Simulation summary

SCAN run on B2 cesium chloride finished: polycrystalline shear modulus G = 12.7 GPa, E (polycrystalline average) = 32.0 GPa, orientation-averaged Poisson's ratio = 0.257, elastic constant C11 = 44.0 GPa, elastic constant C12 = 10.9 GPa, elastic constant C13 = 10.9 GPa [experiment: shear modulus 10.03 GPa (CsCl type, 298 K, Hill average from single-crystal constants, ultrasonic pulse), Young's modulus 25 GPa (cubic, polycrystal, 293 K), Poisson's ratio 0.27 (cubic, polycrystal, 293 K), C11 36.4 GPa (cubic, 298 K), C12 9 GPa]
revPBE run on Sr(NO₃)₂ (strontium nitrate) [Pa3̄] finished: elastic constant C33 = 25.6 GPa, elastic constant C44 = 8.4 GPa, elastic constant C66 = 8.4 GPa [experiment: C44 14.6 GPa (single crystal, 293 K, ultrasonic)]
DFT (r2SCAN) run on CrCl2 [Pnnm] finished: cohesive energy per atom = 3.43 eV per atom [experiment: cohesive energy 3.58 eV per atom (heats of formation)]
r2SCAN+D3 run on chalcopyrite silver indium telluride finished: unit cell dimension a = 6.484 Å, cell length c = 12.741 Å [experiment: a = 6.42, c = 12.59 Å (chalcopyrite, 298 K)]
vdW-DF-cx run on Sm2O3 [C2/m] finished: cell volume per atom = 14.8 Å³ per atom [experiment: volume 14.97 Å³/atom (diffraction)]
vdW-DF2 run on Ba2ZrS4 [I4/mmm] finished: theoretical Eg (direct) = 1.01 eV
revPBE+D3 run on Al₅Co₂ [P6₃/mmc] finished: longitudinal velocity of sound = 7.77 km/s, transverse sound speed cT = 4.65 km/s, θD = 648 K [experiment: Debye temperature 601 K (single crystal, calorimetric, relaxation calorimetry)]
evGW0 run on BiTaO₄ (bismuth tantalate) [Pnna], geometry optimized with r2SCAN finished: theoretical band gap = 4.78 eV [experiment: BiTaO4 (P-1): band gap 3.06 eV (powder, UV-vis diffuse reflectance)]
r2SCANh run on Rb2TeI6 [Fm-3m] finished: formation energy from the elements = -0.89 eV per atom
r2SCAN+rVV10 run on GeTe₄Zr [Cmc2₁] finished: cohesive energy per atom = 3.94 eV per atom
PBE0 run on Bi₂Cl₃Cs₃I₆ [P3̄m1] finished: theoretical Eg (direct) = 3.54 eV [experiment: optical gap 2.07 eV]
r2SCAN+D4 run on BiTeCl (bismuth tellurochloride) [P6₃mc] finished: unit cell dimension a = 4.268 Å, cell length c = 12.735 Å [experiment: a = 4.241 Å]